Computed values

tin dioxide, 2D sheet by rev-vdW-DF2 -> lowest zone-centre optic mode frequency (negative when imaginary) 367.6 cm⁻¹
lead(II) oxide, 2D sheet, uniaxially strained by +0.5% along a shortest lattice vector by DFT (PBEsol) -> average nearest-neighbour interatomic distance 2.316 Å, separation of the outermost nuclei along the surface normal 2.397 Å, distance from lead to the closest atom in its first coordination shell 2.316 Å, largest Pb–ligand distance in the first coordination shell 2.321 Å, in-plane transverse strain -0.509 %
B2 NiMn [Pm-3m] by DFT-LDA -> DOS near EF (about ±0.2 eV) 0.893 states/eV per atom, mean magnitude of the group velocity on the Fermi surface 3.192 10⁵ m/s, spin polarisation in the vicinity of the Fermi level -50.75 %, highest spin moment of any atom 3.246 Bohr magnetons
nickel(II) sulfide [Fm-3m] by DFT (r2SCAN) -> DOS near EF (about ±0.2 eV) 0.625 states/eV per atom, mean magnitude of the group velocity on the Fermi surface 7.131 10⁵ m/s, relative energy vs. the P-3m1 polymorph 35.52 meV/atom
zirconium dioxide [Pca2_1], -1.6% uniaxial deformation along [001] by DFT (PBE) (remark: without LO-TO splitting) -> top zone-centre optical mode 700 cm⁻¹; vs experimental value: unstrained ZrO2 (monoclinic, P21/c): highest zone-centre phonon 753 cm⁻¹ (powder, Raman spectroscopy)
willemite-II silicon nitride by DFT (PBEsol) -> average electron effective mass 0.61 m_e; vs experimental value: Si3N4 (amorphous): electron mass 0.5 m_e (film, approximate value)
Si3C [R3m] by rSCAN -> computed energy band gap 0.00 eV
silica [P2_13] by CHGNet 0.3.0 (machine-learned potential) -> V/N 15.8 A^3/atom; vs experimental value: volume 15.29 Å³/atom (diffraction)